Calculated properties

LaN<sub>4</sub>Y<sub>3</sub> (Cmmm), +2% (001) biaxial strain
functional: PW91
calculated minimum vertical band gap: 0.201 eV

tantalum(V) nitride (Imm2), ε<sub>biax</sub> = +3% in the (001) plane, all other strains zero
functional: DFT-r2SCAN
average nearest-neighbour interatomic distance: 2.033 Å
minimum distance from N to its nearest neighbors: 2.003 Å
maximum first-shell bond length around nitrogen: 2.408 Å

Ga<sub>5</sub>InN<sub>6</sub> (R3)
functional: DFT-r2SCAN
lowest zone-centre optic mode frequency (negative when imaginary): 125.6 1/cm

HfSi<sub>4</sub>V (Amm2), at the lattice parameters of HfTiSi<sub>4</sub>
functional: DFT-PBE
D(E) averaged from about 0.2 eV below to about 0.2 eV above E<sub>F</sub>: 0.636 states/eV per atom

half-Heusler GeNiTi (F-43m)
functional: DFT-PBEsol
static k value: 27.8

rock salt indium antimonide
functional: DFT (LDA)
average volume per atom: 27.0 Å^3/atom
experimental value: InSb (F-43m): volume = 34.12 Å³/atom (diffraction)

Se<sub>5</sub>TaV (C2/m)
functional: PET-MAD-S 1.6 (machine-learned potential)
average volume per atom: 31.7 Å^3/atom

molybdenum ditelluride, sheet, under an in-plane biaxial strain of +1%
functional: MS2
harmonic mean of the directional hole effective masses: 0.638 m_e
elastic strain energy: 2.361 meV atom⁻¹
average in-plane stress σ<sub>2D</sub> (+ tensile, − compressive): 1.071 N/m

Al<sub>2</sub>LaO<sub>6</sub>Y (R32), ε<sub>biax</sub> = +2.4% in the (0001) plane, all other strains zero
functional: HSE06@PBE
calculated band gap E<sub>g</sub>: 6.74 eV

Ir2Ni2SiGe3 (Pm), at 4 GPa
functional: DFT-PBE
remark: doubtful: the k-mesh, or the interpolation on it, may be too coarse
D(E) averaged from about 0.2 eV below to about 0.2 eV above E<sub>F</sub>: 0.372 states/eV per atom

silicon-XII
functional: PET-MAD-S 1.6 (machine-learned potential)
C<sub>44</sub>: 62.32 GPa

FeHfO<sub>6</sub>Sr<sub>2</sub> (Fm-3m), -1.6% (001) biaxial strain
functional: AM05
magnetization M: 0.20 μB/atom

CoNiRuSi<sub>6</sub> (P3m1)
functional: vdW-DF-C09
D(E) averaged from about 0.2 eV below to about 0.2 eV above E<sub>F</sub>: 0.383 states/eV per atom

Ce2MnN2Cl2 (I4/mmm), +3% uniaxial strain along [001]
functional: DFT-PBEsol
D(E) averaged from about 0.2 eV below to about 0.2 eV above E<sub>F</sub>: 1.499 states/eV per atom
spin polarization near the Fermi level: 61.39 %
elastic strain energy: 1.143 meV atom⁻¹
uniaxial tensile stress (negative in compression): 0.817 GPa

cubic Ba<sub>2</sub>BiO<sub>6</sub>Ta (Fm-3m), uniaxial [111] strain of +3%
functional: DFT-PBE
electron effective mass: 0.56 m_e

C<sub>2</sub>TaTi<sub>3</sub> (P6<sub>3</sub>/mmc)
functional: DFT-PBEsol
formation enthalpy: -0.62 eV per atom

Mo<sub>2</sub>N<sub>3</sub>W (P-3m1)
functional: DFT-PBE
D(E) averaged from about 0.4 eV below to about 0.4 eV above E<sub>F</sub>: 0.471 states/eV per atom

As<sub>4</sub>CdIn<sub>4</sub>Se (R3m)
functional: MACE-MPA-0 (machine-learned potential)
remark: without LO-TO splitting
top zone-centre optical mode: 217 1/cm

KSSeTi (Pmm2)
functional: DFT-r2SCAN
remark: doubtful: it includes the strain energy of another functional's geometry
formation enthalpy: -1.27 eV per atom

rutile tungsten dioxide
functional: DFT-PBE
lowest zone-centre optic mode frequency (negative when imaginary): 143.3 1/cm

CaH<sub>4</sub>Sr (Pmn2<sub>1</sub>)
functional: PET-OMat-S (machine-learned potential)
lowest zone-centre optic mode frequency (negative when imaginary): 93.81 1/cm

luzonite AlAs<sub>4</sub>Ga<sub>3</sub> (P-43m), -1.2% (001) biaxial strain
functional: DFT-r2SCAN
mass density: 4.920 g/cm^3
average nearest-neighbour interatomic distance: 2.447 Å
minimum distance from Ga to its nearest neighbors: 2.450 Å
maximum first-shell bond length around gallium: 2.451 Å
strain perpendicular to the (001) plane: 1.074 %

Se<sub>4</sub>SnZr, sheet
functional: DFT-PBE
D(E) averaged from about 0.2 eV below to about 0.2 eV above E<sub>F</sub>: 0.205 states/eV per atom

Ba<sub>2</sub>O<sub>8</sub>YZn<sub>4</sub> (Cmmm)
functional: DFT-r2SCAN
remark: doubtful: the average over energy may be far from the value at the Fermi level itself, and can even change the other way
D(E) averaged from about 0.4 eV below to about 0.4 eV above E<sub>F</sub>: 0.206 states/eV per atom

MgNaO<sub>4</sub>V (Cmcm)
functional: DFT-PBEsol
calculated minimum vertical band gap: 3.636 eV

NRu<sub>2</sub> (R-3m)
functional: DFT-r2SCAN
formation enthalpy: 0.49 eV per atom

titanium diselenide, sheet, under an in-plane biaxial strain of +1%
functional: DFT-r2SCAN
work function: 5.43 eV

Al<sub>2</sub>GaInO<sub>6</sub> (Cm)
functional: MACE-MPA-0 (machine-learned potential)
formation enthalpy: -2.43 eV per atom

cubic perovskite cesium magnesium fluoride
functional: DFT-r2SCAN
calculated minimum vertical band gap: 7.974 eV

B2NAs (P3m1), on the lattice of B2NP
functional: DFT-r2SCAN
D(E) averaged from about 0.2 eV below to about 0.2 eV above E<sub>F</sub>: 0.039 states/eV per atom

Ag2ClBr (R-3m), +3% biaxial strain in the (0001) plane
functional: revPBE+D3(BJ)
elastic strain energy: 2.786 meV atom⁻¹
mean biaxial stress (tension positive): 0.680 GPa

AlBN<sub>2</sub> (P-3m1), at a pressure of 3 GPa
functional: revPBE+D3(BJ)
average volume per atom: 10.7 Å^3/atom